{"formula": "Zr2N2O", "sg": "No. 139", "case": "+3% biaxial strain in the (100) plane", "xc": "GW (G₀W₀@HSE06)", "calculated band gap [eV]": 3.30}
{"formula": "RbCoO2", "sg": "No. 194", "xc": "DSH", "calculated band gap [eV]": 5.26}
{"formula": "Hf4Co3Au", "sg": "No. 6", "case": "on the lattice of Hf4Pt3Au", "xc": "BEEF-vdW", "calculated band gap [eV]": 0.00}
{"formula": "In2Al5P5Sb2", "sg": "No. 160", "case": "-1.5% uniaxial strain along [11-20]", "xc": "HSE06", "calculated band gap [eV]": 0.74}
{"formula": "HfN", "sg": "P-62m", "xc": "SOGGA", "calculated band gap [eV]": 0.00, "lab value": "HfN (Fm-3m): band gap 0 eV (a metal, no gap)"}
{"formula": "Sc2Ni6B", "sg": "No. 225", "case": "+2.4% uniaxial strain along [110], other dimensions held", "xc": "HSE06", "calculated band gap [eV]": 0.00}
{"formula": "La2ScAg", "sg": "I4/mmm", "case": "on the lattice of La2YAg", "xc": "PBEsol", "calculated band gap [eV]": 0.00}
{"formula": "Al7Sb5As2", "sg": "R3m", "case": "-1% biaxial strain in the (0001) plane", "xc": "r²SCAN", "calculated band gap [eV]": 0.92}